Computed values

formula & space group & system & experiment & theory & remark & result \\
\hline
Tl$_{5}$Sm$_{2}$Li$_{9}$ & C2 & - & - & DFT-r2SCAN & - & atomic volume 20.6 Å³ per atom \\
In$_{3}$Rh$_{4}$Dy & P4/mmm & - & - & DFT-r2SCAN & - & atomic volume 17.1 Å³ per atom \\
LiAg2VO4 & I-4 & ion: Ag, by: vacancy & - & the learned potential PET-MAD (on structures that it relaxed and DFT didn't) & - & Ag vacancy migration barrier from a machine-learned potential 0.27 eV; ML-potential V_Ag diffusion barrier E$_{mig}$ for transport in all three directions 0.27 eV \\
Ba$_{3}$Li$_{4}$As$_{4}$ & Immm & - & - & DFT-r2SCAN & - & mass density 4.58 g cm⁻³; energy above the lowest-energy combination of other phases -16 meV atom⁻¹; cohesive energy per atom 3.29 eV per atom \\
tellurium dioxide & Fm$\bar{3}$m & - & TeO2 (P41212): volume 14.66 Å³/atom (diffraction) & r2SCAN+D4 & - & atomic volume 12.6 Å³ per atom \\
LaCoI & P-3m1 & - & - & r2SCAN+rVV10 & the magnetic order is undecided & net spin moment 0.38 μ_B/atom \\
Th$_{2}$EuCaP$_{4}$ & R$\bar{3}$m & - & - & DFT-r2SCAN & the magnetic order is undecided & maximum on-site magnetic moment 6.68 μ_B; μ$_{0M}$ 0.00 T; unsigned degree of spin polarisation at E$_{F}$ 0.0 %; energetic preference for ferromagnetism over the lowest-lying alternative ordering -2 meV per magnetic atom \\
Be2B2O5 & Cmc21 & - & - & DFT-r2SCAN & - & net spin moment 0.00 μ_B/atom \\